ordered GeTe0.5S1.5 [No. 5], ε_[010] = -0.5%, uniaxial | revTPSS | volume 25.2 Å³ per atom
AgMn2SbTe4 [No. 121] | DFT-PBEsol (remark: not the ground state) | volume 32.4 Å³ per atom
NbV4Rh [No. 216], ε_[001] = -3%, uniaxial | PET-MAD-S 1.6 (machine-learned potential) | volume 14.0 Å³ per atom
ScNb3C2P2 [No. 156], ε_[1-100] = -0.5%, uniaxial | DFT-HSE06 | volume 13.7 Å³ per atom
PoPBr [P3m1] | PET-MAD-S 1.6+D3(BJ) (machine-learned potential) | volume 28.9 Å³ per atom
rhodium monogermanide (RhGe) [No. 216] | DFT-PBEsol | volume 20.1 Å³ per atom [experiment: RhGe (Pnma): volume = 15.01 Å³/atom (diffraction)]
TiWNbC3 [No. 156] | MS2 | volume 10.5 Å³ per atom
SnI3 [R-3] | rev-vdW-DF2 | volume 47.1 Å³ per atom